Computed values

According to LDA, intermetallic UPt4Sn (space group F-43m, cubic) has a magnetic moment per atom of 0.34 μ_B/atom.
According to PET-OMAD-S+D3(BJ) (machine-learned potential), InHS (space group P-1, triclinic) (remark: doubtful: it relaxed to a cell whose proportions differ from the given one's by over 8%) has an E_f of -0.37 eV per atom.
According to HSE06, MgIrRuCoC (space group Pmmm, orthorhombic) (3/3 SL) has a DOS within ~0.4 eV of EF of 0.335 states/eV per atom.
According to r²SCAN, intermetallic FeCoNi2 (space group P4/mmm, tetragonal) has an E_f of -0.11 eV per atom.
At the rev-vdW-DF2 level, rock-salt HfN (space group Fm-3m) shows a mean atomic volume of 11.5 Å3/atom. When HfN (Fm-3m) is measured, the volume is 11.53 Å³/atom (diffraction).
At the PET-MAD-S 1.6 (machine-learned potential) level, cadmium lead arsenide (CdPbAs2) (space group I-42d, tetragonal) shows a bulk modulus of 50 GPa.
According to vdW-DF3-opt1, ordered Hf0.5Zr0.5Ge (space group P2_1/m, monoclinic) (4/4 SL) has a DOS within ~0.4 eV of EF of 0.313 states/eV per atom.
At the HSE06 level, B2 MoW (space group Pm-3m) (1 + 1 superlattice) shows a Debye temperature from elastic wave velocities of 432.6 K.